Ag8SnSe6 (Pmn21): calculated and measured properties

Band gap. Calculations give 0.00 eV with rVV10, 0.00 eV with DFT (PBEsol), 0.00 eV with DFT (PBE), 0.37 eV with DFT (r2SCAN), 0.83 eV with hybrid DFT (HSE06), 0.13 eV with OFR2 and 0.00 eV with BEEF-vdW. Measurements give 0.8 eV (powder, optical absorption), 0.83 eV (optical gap, β', 295 K, absorption edge) and 0.82 eV.

Density. Calculations give 6.94 g/cm³ with DFT (r2SCAN) and 6.699 g/cm³ with DFT (PBE). Measurements give 7.12 g/cm³ (theoretical density from X-ray cell).

Mean speed of sound. Calculations give 1.5 km/s with DFT (r2SCAN). Measurements give 1.533 km/s (polycrystal, 295 K, ultrasonic pulse-echo).